ThNi2B2C (I4/mmm): calculated and measured properties

### Superconducting temperature
| source | value | notes |
|---|---|---|
| PBEsol + spin-orbit coupling | 4 K | calculated |
| r²SCAN, by Allen and Dynes formula | 8.9 K | calculated |
| r²SCAN | 7.4 K | calculated |
| r²SCAN, by McMillan's formula | 8.5 K | calculated |
| PBEsol + spin-orbit coupling, by McMillan's formula | 4.9 K | calculated |
| PBEsol + spin-orbit coupling, by Allen and Dynes formula | 5 K | calculated |
| measured | 8 K | - |

### Band gap
| source | value | notes |
|---|---|---|
| r²SCAN | 0.00 eV | calculated |
| measured | 0 eV | a metal, no gap |

### Lattice constant c
| source | value | notes |
|---|---|---|
| r²SCAN | 10.11 Å | calculated |
| measured | 10.19 Å | polycrystal, powder X-ray diffraction |